Calculated properties

Compound & Symmetry & Method & Mean atomic volume [Å³/atom] & experiment \\
\hline
CuAuWTe$_4$ & #40 & DFT (r2SCAN) & 30.7 & - \\
BeInAlSiAs$_4$ & #82 & r2SCAN+rVV10 & 21.8 & - \\
RbCo$_2$Sb$_2$ & #139 & DFT (r2SCAN) & 25.8 & - \\
KTaSb$_2$O$_6$ & #205 & DFT (r2SCAN) & 17.0 & - \\
NaMgN & #129 & DFT (r2SCAN) & 13.5 & - \\
PbCoSiO$_4$ & #4 & r2SCAN+U & 14.2 & - \\
AgAuInSb & #156 & DFT (r2SCAN) & 23.1 & - \\
La$_3$CoO & #62 & DFT (r2SCAN) & 23.0 & - \\
PbNb$_2$O$_6$ & #15 & DFT (r2SCAN) & 13.2 & PbNb2O6 (R3m): volume = 13.62 Å³/atom (diffraction) \\
VRu3C & Pm-3m & DFT (r2SCAN) & 12.6 & - \\
CsHf$_2$V$_3$O$_{12}$ & #167 & r2SCAN+U & 17.0 & - \\
GaGeAsSe & R3m & r2SCAN+rVV10 & 24.8 & - \\
Eu$_2$Ag$_6$Zn$_3$In$_8$ & #166 & DFT (r2SCAN) & 21.1 & - \\
LaBiO$_2$Te & #63 & DFT (r2SCAN) & 21.4 & - \\
HoCuO$_3$ & #185 & r2SCAN+U & 12.0 & - \\
ordered Mg$_{0.5}$Cd$_{0.5}$SnP$_2$ & #82 & DFT (r2SCAN) & 25.2 & - \\
YNb$_3$O$_6$ & #155 & hybrid DFT (HSE06) & 12.6 & - \\
GaCrTeO$_6$ & #102 & r2SCAN+U & 10.4 & - \\
KSi$_2$ & #164 & optB86b-vdW & 25.2 & - \\
SrLaMnNbO$_6$ & #7 & r2SCAN+U & 13.2 & - \\
Mg$_{13}$HgSi$_7$ & #146 & DFT (r2SCAN) & 21.2 & - \\
Ti$_2$MnNi$_3$Sb$_3$ & #38 & DFT (r2SCAN) & 16.3 & - \\
GaAlSb2 & I-42d & r2SCAN+rVV10 & 28.8 & - \\
Pb2Bi2Ti4O13 & Imm2 & hybrid DFT (HSE06) & 12.9 & - \\